DFT results

1. PtSi (Fm3̄m, no. 225): DFT-PBEsol mean atomic volume 15.6 Å^3/atom [experimental value: PtSi (Pnma): volume 14.79 Å³/atom (diffraction)]
2. LaSi₂NbO₈ (I4̄m2, no. 119), biaxially strained by +2.25% in the (001) plane, cell otherwise fixed: PET-OMat-S (machine-learned potential) strain energy 12.14 meV/atom, average in-plane normal stress (+ tensile, − compressive) 6.577 GPa
3. LiInO₂ (P6₃/mmc, no. 194): PBE0 theoretical band gap 3.84 eV [experimental value: LiInO2 (tetragonal, I41/amd): band gap 4.0 eV (powder, UV-vis diffuse reflectance)]
4. WNCl, ultrathin sheet: DFT (LDA) (remark: doubtful) work function 5.51 eV
5. TaNbWSi6 (P2): DFT-PBE ρ_calc 8.066 g/cm^3, mean NN distance 2.563 Å, unit-cell edge length a 4.741 Å, b 6.563 Å, c 4.773 Å, angle β between the conventional lattice vectors a and c 119.8 degrees
6. SrAl₂TiO₆ (I4̄2m, no. 121): SevenNet-l3i5 (machine-learned potential) lowest q = 0 optical phonon frequency ν_opt (minus sign if imaginary) -266.2 cm-1
7. P (Cmce, no. 64), under biaxial strain of +2.4% in the (010) plane: optB86b-vdW lowest q = 0 optical phonon frequency ν_opt (minus sign if imaginary) 126.3 cm-1
8. YNbTe2 (P-3m1): DFT-PBE density of states N(E) averaged over approximately E_F ± 0.2 eV 0.520 states/eV per atom, ⟨v_F⟩ 2.918 10⁵ m/s
9. CeAu₄Si₂ (Cmmm, no. 65), under biaxial strain of +1.5% in the (100) plane: SevenNet-l3i5 (machine-learned potential) mean atomic volume 19.1 Å^3/atom
10. W₂S₃Se, ultrathin sheet, biaxial strain ε_∥ = -2%: DFT-HSE06 (remark: doubtful) conduction band minimum below the vacuum level 3.70 eV
11. CaCo2O4 (Fd-3m): PET-OMat-S (machine-learned potential) relative energy vs. the Pnma polymorph 61.67 meV/atom
12. MgCdSSe (R3m): DFT-PBEsol lowest q = 0 optical phonon frequency ν_opt (minus sign if imaginary) 46.03 cm-1, ⟨ε_∞⟩ 5.475, static refractive index n(0) averaged over directions 2.340
13. KNaTa₂S₆ (P4/mmm, no. 123): RPBE (remark: doubtful) density of states N(E) averaged over approximately E_F ± 0.2 eV 0.320 states/eV per atom
14. In₂Al₂P₃Sb (Cmm2, no. 35), with the lattice vectors of In₂Ga₂P₃Sb: DFT-PBEsol mean NN distance 2.466 Å, ⟨d_NN⟩ (Al site, 4-fold coordination) 2.455 Å
15. BaSi₂ (P6/mmm, no. 191), under uniaxial strain of -0.5% in the [11̄00] direction: DFT-PBEsol strain averaged over the two transverse directions 0.237 %
16. C, ultrathin sheet, uniaxial strain of +2% in the sheet plane, transverse to the shortest primitive vector, no Poisson relaxation: GFN1-xTB (tight binding) (remark: without LO-TO splitting) highest optical phonon frequency at Γ 1448 cm-1
17. Pb₂ZrFeO₆ (Fm3̄m, no. 225): DFT-PBEsol density of states N(E) averaged over approximately E_F ± 0.2 eV 0.368 states/eV per atom, spin polarisation near the Fermi level -99.98 %, largest single-site spin moment (m_max) 1.637 μB
18. InAlP2 (P-4m2), +0.8% uniaxial strain along [001]: PET-OMat-S+D3(BJ) (machine-learned potential) mean atomic volume 22.7 Å^3/atom
19. RuNbN₂ (Pmm2, no. 25): revPBE theoretical band gap 0.00 eV
20. Cu₂GaAlO₄ (P3̄m1, no. 164), under uniaxial strain of +1% in the [0001] direction: revPBE+D3(BJ) (remark: doubtful) harmonic mean of the directional hole effective masses 1.815 m0
21. Pb₂ZrTiO₆ (Pmm2, no. 25): MACE-MPA-0 (machine-learned potential) (remark: doubtful: it relaxed to a cell whose proportions differ from the given one's by over 8%; without LO-TO splitting) highest optical phonon frequency at Γ 739 cm-1
22. MgZn₃O₄ (Pmm2, no. 25): DFT (LDA) theoretical band gap 1.18 eV [experimental value: MgZn3O4 (alloy, P63mc): band gap 3.83 eV (film, optical absorption)]
23. La₂PbSnO₆ (R3̄, no. 148), under uniaxial strain of -1.2% in the [112̄0] direction: DFT-PBE theoretical minimum vertical band gap 3.024 eV
24. theta-Al₂O₃, under uniaxial strain of +1% in the [010] direction: PET-OMAD-S (machine-learned potential) strain energy 1.019 meV/atom, uniaxial tensile stress (negative in compression) 3.407 GPa
25. RbLaO2 (R-3m): PET-OMat-S (machine-learned potential) mean atomic volume 20.2 Å^3/atom [experimental value: volume 19.82 Å³/atom (diffraction)]
26. L10 PtFe (P4/mmm, no. 123): DFT-PBEsol density of states N(E) averaged over approximately E_F ± 0.4 eV 1.117 states/eV per atom, largest single-site spin moment (m_max) 2.979 μB [experimental value: ordered moment 2.8 μB (for Fe, by neutron diffraction, on a bulk sample)]
27. Rb4Au7Sn2 (R-3m), +1.5% uniaxial strain along [0001]: DFT-PBEsol density of states N(E) averaged over approximately E_F ± 0.4 eV 0.247 states/eV per atom, strain energy 0.781 meV/atom, uniaxial tensile stress (negative in compression) 0.585 GPa
28. MnFe₅ (P3̄m1, no. 164), biaxially strained by +1.5% in the (0001) plane, cell otherwise fixed: DFT-PBEsol (remark: doubtful) strain energy 8.178 meV/atom
29. PtCo₂Si₆ (Immm, no. 71): PET-OMat-S (machine-learned potential) (remark: without LO-TO splitting) highest optical phonon frequency at Γ 396 cm-1
30. CdCl2 (R-3m), +4.5% biaxial strain in the (0001) plane: PBE+D3(BJ) ε(0) 7.8
31. 1T-PtSe₂ (P3̄m1, no. 164), under biaxial strain of -2.25% in the (0001) plane: DFT-r2SCAN density of states N(E) averaged over approximately E_F ± 0.2 eV 0.183 states/eV per atom, ⟨v_F⟩ 4.323 10⁵ m/s
32. Al₂PSb (R3m, no. 160), under 4 GPa pressure: DFT-PBEsol (remark: doubtful: the gap is so narrow that the bands may be inverted) average electron effective mass 0.32 m0